AgCu$_{3}$Ni$_{2}$ (Amm2, #38) | GGA-PBE (remark: doubtful) | DOS within ~0.4 eV of E$_{F}$ 0.734 states/eV per atom
SnHfSi$_{2}$O$_{8}$ (Imm2, #44) | GGA-PBE | directional harmonic mean hole mass ⟨1/m$_{h}$*⟩⁻¹ 1.705 m_0
Sc$_{2}$LaS$_{3}$ (Immm, #71) | SevenNet-l3i5 (machine-learned potential) | G$_{Hill}$ 35.16 GPa | VRH Young's modulus 94.04 GPa | maximum zone-centre phonon frequency ω$_{max}$ of the modelled cell 330.8 1/cm | ΔE$_{mix}$ vs. Fm$\bar{3}$m LaS and Fm$\bar{3}$m ScS 32.91 meV per atom | polycrystalline Poisson's ratio ν (Hill average) 0.337 | polycrystalline P-wave velocity 5.684 km/s
ordered In$_{0.25}$Ga$_{0.75}$S (P3m1, #156), sulfur-site chlorine (site 1 of 4), site fraction 1/16 | PBE+D3(BJ) | cell parameter a 3.634 angstrom | c-axis length 15.85 angstrom | average distance from the impurity site to the 3 nearest atoms 2.741 angstrom | atomic volume change ΔΩ/Ω$_{0}$ 0.804 %
Co$_{2}$CeSi$_{2}$ (I4/mmm, #139) | r²SCAN (remark: doubtful) | DOS within ~0.2 eV of E$_{F}$ 0.925 states/eV per atom
ordered AlAs$_{0.25}$P$_{0.75}$ (P$\bar{4}$3m, #215) | PBEsol+D3 | atomic volume 21.1 A^3/atom
LiBiI4 (Imma), (110) surface, 6.3 Å film | SevenNet-0 (machine-learned potential) | surface energy 0.04 J/m²
CrNb3S6 (P6322), neutral N interstitial, 40-atom cell | GGA-PBEsol | DOS within ~0.4 eV of E$_{F}$ 0.294 states/eV per atom | spin polarisation of the electronic states near the Fermi level 38.02 % | net spin magnetic moment per cell 11.05 μ_B | maximum local spin moment 2.353 μ_B
HfO$_{2}$ (Pca2$_{1}$, #29) | GGA-PBEsol | computed minimum direct band gap 4.561 eV; vs observed: HfO2 (monoclinic, P21/c): smallest direct gap 5.61 eV (powder, 300 K, diffuse reflectance)
NbYO$_{4}$ (001) (P2/c, #13), 7.9 Å thick film | PBE0@PBE | EA 2.41 eV
1T-NiTe$_{2}$ (P$\bar{3}$m1, #164) | LDA | DOS within ~0.2 eV of E$_{F}$ 0.530 states/eV per atom | avg. Fermi velocity v$_{F}$ 6.139 10⁵ m/s
GaIn$_{3}$AlP$_{5}$ (Pm, #6) | r2SCAN+D3(BJ)-ATM (remark: doubtful: it includes the strain energy of another functional's geometry) | ΔE$_{mix}$ vs. R3m In$_{4}$GaP$_{5}$ and R3m Al$_{4}$GaP$_{5}$ 6.533 meV per atom
WMo2C3 (P-6m2), Cr substituting for W, 1 in 4 | r²SCAN | DOS within ~0.4 eV of E$_{F}$ 0.206 states/eV per atom
NaLiCu2O2 (Immm) | HSE06+D4 (remark: doubtful: it includes the strain energy of another functional's geometry) | ΔE$_{mix}$ vs. I4/mmm LiCuO and I4/mmm NaCuO 53.63 meV per atom
trigonal Se, neutral interstitial selenium, 27-site supercell | LDA | computed energy gap between occupied and unoccupied states 0.000 eV
Y2Ti2GeSi (P4mm), neutral Ti vacancy, 24-atom cell | LDA | average outward displacement of the defect's nearest neighbors -0.025 angstrom | largest displacement magnitude among host-lattice atoms 0.126 angstrom
half-Heusler NiScSb, nickel-site silver, 12.5% Ag doping | PBE0 (remark: doubtful) | net spin magnetic moment per cell 0.250 μ_B | maximum local spin moment 0.017 μ_B
Cr$_{2}$Nb$_{2}$CN (P4mm, #99), niobium-site tantalum (next to 4 C and 1 N), site fraction 1/8 | r²SCAN | cell parameter a 3.047 angstrom | c-axis length 7.290 angstrom | average distance from the impurity site to the 5 nearest atoms 2.181 angstrom | atomic volume change ΔΩ/Ω$_{0}$ -0.071 %
InGaAlAs3 (Cm), (010) surface, 8.3 Å film | GGA-PBEsol | IP 5.13 eV
TaWMo (Fmm2), (010) surface, 9.2 Å film | GGA-PBE | surface energy 2.79 J/m²
Si$_{6}$C$_{5}$Ge (P1, #1), neutral silicon monovacancy (site 4 of 6), relative to the pure elements, supercell of 36 atoms | LDA (remark: doubtful: it includes the strain energy of another functional's geometry) | ΔE$_{f}$ 4.93 eV
In$_{8}$Te$_{3}$Se$_{3}$S$_{2}$ (P3m1, #156), indium-site silicon (site 4 of 8), 12.5% Si doping | PBE0 (remark: doubtful: the step to a band edge, which was taken from another method's bands, may not hold here) | computed energy gap between occupied and unoccupied states 0.000 eV
SnGeSi$_{6}$O$_{16}$ (C2/m, #12) | GGA-PBE | ρ 4.853 g cm⁻³ | mean nearest-neighbour distance 1.813 angstrom | cell parameter a 8.638 angstrom | lattice parameter b 5.589 angstrom | c-axis length 9.704 angstrom | conventional unit-cell parameter β 115.9 degrees
Ce$_{2}$NAs (11$\bar{2}$0) (R$\bar{3}$m, #166), 5.6 Å thick film | r²SCAN | surface energy 1.30 J/m²
Zn$_{3}$CdMgS$_{5}$ (R3m, #160) | LDA | electron effective mass m* 0.17 m_0
Si5C3Ge2 (C2), (100) surface, 11.4 Å film | GGA-PBEsol | mean nearest-neighbour distance 2.013 angstrom | vertical distance between the film's topmost and bottommost nuclei 11.34 angstrom | shortest interatomic distance d$_{min}$ 1.862 angstrom
Zn$_{2}$MgS$_{3}$ (R3m, #160) | r2SCAN+rVV10 | computed minimum direct band gap 2.970 eV
Hg$_{2}$P$_{3}$Cl (001) (C2/c, #15), 3.7 Å thick film | GGA-PBEsol | surface energy 0.39 J/m²
C (Fmmm, #69) | HSE | computed energy gap between occupied and unoccupied states 0.073 eV
Rb$_{5}$H$_{4}$Cl (001) (I4/mmm, #139), 12.4 Å thick film | r²SCAN (remark: doubtful: it includes the strain energy of another functional's geometry) | surface energy 0.11 J/m²
GaSc$_{4}$YN$_{6}$ (Cmmm, #65) | r²SCAN | atomic volume 11.7 A^3/atom
Ni$_{2}$Fe$_{3}$ (100) (C2/m, #12), 5.8 Å thick film | GGA-PBE | E$_{vac}$ − E$_{F}$ 4.59 eV